Compound & Symmetry & System & Method & Remark & Result & expt. \\
\hline
InI & Fm-3m & - & Meep, on r²SCAN with the gap of HSE06 & - & wire-grid extinction ratio at 365 nm 21.7 dB; wire-grid transmittance at 365 nm 69 % & - \\
Li2CuVSe2S2 & Pmm2 & - & Boltzmann equation in r²SCAN & - & share of the lattice thermal conductivity that is tunnelling between modes at 300 K by the Boltzmann equation in r2SCAN 2.17 %; ratio of the lattice thermal conductivity in r2SCAN at 300 K in the best direction to that in the worst 4.6; lattice thermal conductivity in r2SCAN at 300 K in the worst direction 1.91 W/(m K); mean width of the phonons, as a share of their frequency, in r2SCAN at 300 K 2.6 %; mean lattice thermal conductivity at 300 K by the Boltzmann equation in r2SCAN 4.29 W/(m K) & - \\
HgS & C2/c & (100) surface & DFT (r2SCAN) & - & surface energy 0.18 J/m² & - \\
Ho2NiGe6 & Amm2 & - & r²SCAN, for the best-conducting or the mean polarisation & above a zero of ε1 at 0.80 eV that is too damped to count & energy of the lowest plasmon for the best-conducting or the mean polarisation 16.41 eV & - \\
MgBeSi2P4 & I-4 & - & DFT (r2SCAN) & - & bulk modulus 88 GPa & - \\
Bi2MgSnS5 & P3m1 & - & DFT (r2SCAN) & - & formation energy -0.65 eV per atom & - \\
TmGaF6 & Fm-3m & - & hybrid DFT (HSE06) & 4f levels left out & calculated band gap 8.95 eV & - \\
α-MgH2 & P42/mnm & - & DFT (r2SCAN) & - & formation energy -0.27 eV per atom & formation enthalpy -76.1 kJ/mol \\
Ti3GaO & Cmcm & - & DFT (r2SCAN) & - & resistivity at 300 K of a square wire 8 nm wide in r2SCAN, with any correction for spin-orbit coupling 31.9 μΩ cm; Drude lifetime of the electrons at 300 K in r2SCAN, with any correction for spin-orbit coupling 8.4 fs; phonon-limited resistivity at 77 K by Ziman's formula 5.90 μΩ cm; plasma energy in r2SCAN, with any correction for spin-orbit coupling 3.26 eV; rise of the phonon-limited resistivity with temperature at 300 K in r2SCAN, with any correction for spin-orbit coupling 0.396 % per K; ratio of the highest to the lowest resistivity by direction in r2SCAN, with any correction for spin-orbit coupling 5.35 & - \\
Ca2Hg9Zn8 & R-3m & (0001) facet & DFT (r2SCAN) & - & work function 4.12 eV & - \\
triclinic FeVO4 & P-1 & (01-1) surface & r²SCAN+U & - & surface energy 0.48 J/m² & - \\
TlAgCd2Te4 & Pmn21 & - & r²SCAN+rVV10 & - & density 6.28 g/cm³; cohesive energy 2.58 eV/atom & - \\